[r2SCAN meta-GGA] AlO3Rh (space group #194) (remark: without LO-TO splitting): maximum zone-center phonon frequency (no LO-TO splitting) = 741 cm⁻¹
[HSE06 hybrid DFT] orthorhombic LaGaO3 (space group Pnma) (remark: without LO-TO splitting): maximum zone-center phonon frequency (no LO-TO splitting) = 709 cm⁻¹
[DFT (PBEsol)] O21P6SiTh2 (space group #2) (remark: without LO-TO splitting): maximum zone-center phonon frequency (no LO-TO splitting) = 1230 cm⁻¹
[r2SCAN meta-GGA] Al3As2CuSe2 (space group #115) (remark: without LO-TO splitting): maximum zone-center phonon frequency (no LO-TO splitting) = 404 cm⁻¹
[r2SCAN+rVV10] RbPd2Se3 (space group P-3m1) (remark: without LO-TO splitting): maximum zone-center phonon frequency (no LO-TO splitting) = 248 cm⁻¹
[HSE06 hybrid DFT] F6Ra2Sr (space group #164) (remark: without LO-TO splitting): maximum zone-center phonon frequency (no LO-TO splitting) = 310 cm⁻¹
[r2SCAN+rVV10] GePbS3 (space group #4) (remark: without LO-TO splitting): maximum zone-center phonon frequency (no LO-TO splitting) = 418 cm⁻¹
[HSE06 hybrid DFT] BiCsF6Tl2 (space group #47) (remark: without LO-TO splitting): maximum zone-center phonon frequency (no LO-TO splitting) = 372 cm⁻¹
[r2SCAN+D4] HgO4S (space group #31) (remark: without LO-TO splitting): maximum zone-center phonon frequency (no LO-TO splitting) = 1134 cm⁻¹
[r2SCAN+rVV10] BiLiSe2 (space group #227) (remark: without LO-TO splitting): maximum zone-center phonon frequency (no LO-TO splitting) = 226 cm⁻¹
[r2SCAN+rVV10] cubic perovskite F3PbRb (space group #221) (remark: without LO-TO splitting): maximum zone-center phonon frequency (no LO-TO splitting) = 199 cm⁻¹
[r2SCAN meta-GGA] half-Heusler PtSbSc (remark: without LO-TO splitting): maximum zone-center phonon frequency (no LO-TO splitting) = 228 cm⁻¹
[r2SCAN+rVV10] Br3InSn (space group #161) (remark: without LO-TO splitting): maximum zone-center phonon frequency (no LO-TO splitting) = 179 cm⁻¹
[r2SCAN+rVV10] RbSe (space group #189) (remark: without LO-TO splitting): maximum zone-center phonon frequency (no LO-TO splitting) = 268 cm⁻¹
[r2SCAN+rVV10] Cs2KS10Sc3Zr2 (space group #8) (remark: without LO-TO splitting): maximum zone-center phonon frequency (no LO-TO splitting) = 350 cm⁻¹
[r2SCAN+rVV10] Na2ThSb2 (space group P-3m1) (remark: without LO-TO splitting): maximum zone-center phonon frequency (no LO-TO splitting) = 181 cm⁻¹
[r2SCAN meta-GGA] CdInLiO3 (space group #44) (remark: without LO-TO splitting): maximum zone-center phonon frequency (no LO-TO splitting) = 517 cm⁻¹
[r2SCAN meta-GGA] α-BaZr(PO4)2 (space group C2/m) (remark: without LO-TO splitting): maximum zone-center phonon frequency (no LO-TO splitting) = 1191 cm⁻¹
[r2SCAN meta-GGA] cubic BP (remark: without LO-TO splitting): maximum zone-center phonon frequency (no LO-TO splitting) = 819 cm⁻¹; vs experiment: highest zone-centre phonon 794 cm⁻¹ (zinc blende, 300 K, Raman scattering)
[r2SCAN meta-GGA] AgLuS2 (space group #109) (remark: without LO-TO splitting): maximum zone-center phonon frequency (no LO-TO splitting) = 296 cm⁻¹
[r2SCAN meta-GGA] Cl4INa (space group #124) (remark: without LO-TO splitting): maximum zone-center phonon frequency (no LO-TO splitting) = 271 cm⁻¹
[r2SCAN meta-GGA] F6Mg2NaRb (space group #146) (remark: without LO-TO splitting): maximum zone-center phonon frequency (no LO-TO splitting) = 496 cm⁻¹
[r2SCAN meta-GGA] Rb2Sr2W3O12 (space group C2) (remark: without LO-TO splitting): maximum zone-center phonon frequency (no LO-TO splitting) = 966 cm⁻¹
[r2SCAN+rVV10] CuIn3I4 (space group I-43m) (remark: without LO-TO splitting): maximum zone-center phonon frequency (no LO-TO splitting) = 111 cm⁻¹
[r2SCAN+rVV10] HgTeO3 (space group Aem2) (remark: without LO-TO splitting): maximum zone-center phonon frequency (no LO-TO splitting) = 699 cm⁻¹
[r2SCAN+rVV10] KSbS2 (space group C2/c) (remark: without LO-TO splitting): maximum zone-center phonon frequency (no LO-TO splitting) = 331 cm⁻¹
[r2SCAN+rVV10] Bi2Cl5F3Rb2 (space group #38) (remark: without LO-TO splitting): maximum zone-center phonon frequency (no LO-TO splitting) = 399 cm⁻¹
[r2SCAN meta-GGA] HfOF2 (space group P4/mmm) (remark: without LO-TO splitting): maximum zone-center phonon frequency (no LO-TO splitting) = 527 cm⁻¹
[r2SCAN+rVV10] Br4NaTl (space group #121) (remark: without LO-TO splitting): maximum zone-center phonon frequency (no LO-TO splitting) = 202 cm⁻¹
[r2SCAN meta-GGA] NaZr2N3 (space group C2/m) (remark: without LO-TO splitting): maximum zone-center phonon frequency (no LO-TO splitting) = 642 cm⁻¹
[r2SCAN meta-GGA] CaCl6Li2Mg (space group #15) (remark: without LO-TO splitting): maximum zone-center phonon frequency (no LO-TO splitting) = 396 cm⁻¹
[DFT (PBEsol)] B2Li3O6Sc (space group #5) (remark: without LO-TO splitting): maximum zone-center phonon frequency (no LO-TO splitting) = 1230 cm⁻¹